Compound, Symmetry, System, Method, Remark, Result, experiment
Ga5P2Sb3, "Imm2, no. 44", -, HISS+SOC, -, calculated minimum vertical band gap 1.032 eV, "GaP0.40Sb0.60 (alloy, zinc blende, F-43m): band gap 1.04 eV (film, 300 K, spectroscopic ellipsometry)"
AlB4N5, "I-4m2, no. 119", "(001) biaxial strain, ε = -2.25%", r2SCAN meta-GGA, -, lattice parameter a 2.585 Å; lattice constant c 19.35 Å; mass per unit volume 3.602 g/cm³; average distance from each atom to its closest neighbor 1.594 Å; minimum first-shell distance around Al 1.799 Å; maximum distance from Al to its first-shell neighbors 1.799 Å, -
Bi2PbZn, "I-42d, no. 122", -, PET-OMat-S (machine-learned potential), -, stiffness matrix element C44 16.54 GPa; Hill-averaged Poisson ratio 0.335; longitudinal wave velocity of the polycrystalline aggregate 2.490 km/s; transverse elastic wave velocity in the polycrystal 1.242 km/s; Debye temperature derived from elastic moduli 123.7 K, -
CdHg3Te4, "R3m, no. 160", external pressure of 0.5 GPa, HISS, -, calculated minimum vertical band gap 0.581 eV, -
CN2Ta3Zr3, "P3m1, no. 156", -, DFT (PBEsol), -, intrinsic resistivity at 300 K 89.0 μΩ cm, -
CaMnS2O8, C2/m, on the lattice of CaCoS2O8, LAK, -, maximum local spin moment 4.590 Bohr magnetons, -
HfTiZnIn, P4mm, -, HISS, -, average DOS within approximately ±0.2 eV of the Fermi level 0.694 states/eV per atom; mean Fermi speed 3.633 10⁵ m/s, -
Ag2TeS, Cmc21, -, DFT (PBEsol), -, lattice parameter a 4.437 Å; unit-cell edge length b 10.35 Å; lattice constant c 8.223 Å; mass per unit volume 6.606 g/cm³; average distance from each atom to its closest neighbor 2.524 Å, -
inverse Heusler Mn2RuSn, F-43m, -, DFT (PBEsol), doubtful; without LO-TO splitting, highest optical phonon frequency at Γ 244 1/cm, -
CoSi2VZr, "I-4m2, no. 119", -, r2SCAN meta-GGA, -, average DOS within approximately ±0.4 eV of the Fermi level 0.506 states/eV per atom; spin polarization near E_F 42.42 %; highest Γ-point phonon frequency of the simulation cell 500.7 1/cm; maximum local spin moment 1.430 Bohr magnetons, -
BaLu2Se6Sr, "Cm, no. 8", -, r²SCAN+D3(BJ), doubtful, electron effective mass 1.79 m₀, -
AlAs5In4, "I-4m2, no. 119", -, PET-OMat-S (machine-learned potential), -, cell volume per atom 28.3 Å³ per atom, -